Calculated properties

neodymium copper silicide (NdCuSi) in P6₃/mmc
functional: HISS
density of electronic states g(E) within roughly 0.2 eV on either side of the Fermi level: 0.155 states/eV per atom
spin polarization near EF: 60.64 %
highest spin moment of any atom: 3.025 μ_B

Ti-Au compound Ti₃Au in P4/mmm, (001) biaxial strain, ε = -1%
functional: WC
density of electronic states g(E) within roughly 0.2 eV on either side of the Fermi level: 1.056 states/eV per atom
average vF: 1.994 10⁵ m/s

B₃CY₂ in Imm2
functional: LDA
density of electronic states g(E) within roughly 0.2 eV on either side of the Fermi level: 0.232 states/eV per atom

lithium zirconium selenide (LiZrSe₂) in P3̄m1, ε_[0001] = +1.5%, uniaxial
functional: r2SCAN+SOC
density of electronic states g(E) within roughly 0.2 eV on either side of the Fermi level: 0.407 states/eV per atom
average vF: 5.132 10⁵ m/s
E(ε) − E(0): 1.204 meV atom⁻¹
applied uniaxial stress (σ > 0 for tension): 1.258 GPa

ScNb3Zr2 in P-62m, on the lattice of ScHf3Zr2
functional: optB88-vdW
density of electronic states g(E) within roughly 0.2 eV on either side of the Fermi level: 1.399 states/eV per atom

AsB₃InN₃ in P3m1
functional: GGA-PBEsol
density of electronic states g(E) within roughly 0.2 eV on either side of the Fermi level: 0.175 states/eV per atom

Ni-Pt compound NiPt in R3̄m, (101̄0) biaxial strain, ε = +2.25%
functional: r²SCAN
density of electronic states g(E) within roughly 0.2 eV on either side of the Fermi level: 0.586 states/eV per atom
average vF: 5.623 10⁵ m/s
spin polarization near EF: -37.02 %
highest spin moment of any atom: 1.015 μ_B
E(ε) − E(0): 15.22 meV atom⁻¹
mean in-plane stress (negative in compression): 7.761 GPa
expt.: unstrained Ni0.5Pt0.5 (alloy, Fm-3m): ordered moment 0.28 μB (for Ni, magnetic diffuse neutron scattering)

BSTa in R3̄m
functional: HSEsol
density of electronic states g(E) within roughly 0.2 eV on either side of the Fermi level: 0.141 states/eV per atom

Sc-Zr compound ScZr₄ in I4/m
functional: HSE
density of electronic states g(E) within roughly 0.2 eV on either side of the Fermi level: 1.202 states/eV per atom
GH: 34.12 GPa
Young's modulus E in the Hill approximation: 90.01 GPa
elastic tensor component C11: 123.8 GPa
elastic tensor component C12: 63.40 GPa
elastic tensor component C13: 65.51 GPa

NiAs-type PtSn in P6₃/mmc, (0001) biaxial strain, ε = +0.75%
functional: LDA
density of electronic states g(E) within roughly 0.2 eV on either side of the Fermi level: 0.383 states/eV per atom
average vF: 9.484 10⁵ m/s

V-Pb compound V₅Pb in Cmmm
functional: r2SCAN+rVV10
density of electronic states g(E) within roughly 0.2 eV on either side of the Fermi level: 0.849 states/eV per atom

molybdenum aluminum nitride (MoAlN₂) in P3m1
functional: HSE
density of electronic states g(E) within roughly 0.2 eV on either side of the Fermi level: 0.601 states/eV per atom
average vF: 2.864 10⁵ m/s

Ba2CuAuO4 in P4/mmm, -2% biaxial strain in the (100) plane
functional: HSE
density of electronic states g(E) within roughly 0.2 eV on either side of the Fermi level: 0.254 states/eV per atom
spin polarization near EF: -73.01 %
mean in-plane stress (negative in compression): -2.498 GPa

Zn-Mg-Al compound Zn₂MgAl₂ in I4/mmm
functional: HSE
density of electronic states g(E) within roughly 0.2 eV on either side of the Fermi level: 0.235 states/eV per atom

Ca-Li-In compound CaLi₂In in Fm3̄m
functional: WC
density of electronic states g(E) within roughly 0.2 eV on either side of the Fermi level: 0.664 states/eV per atom
average vF: 4.026 10⁵ m/s

Cu-Rh compound CuRh₂ in P3̄m1, constrained to the IrRh₂ lattice
functional: SCAN
density of electronic states g(E) within roughly 0.2 eV on either side of the Fermi level: 1.148 states/eV per atom
average vF: 3.848 10⁵ m/s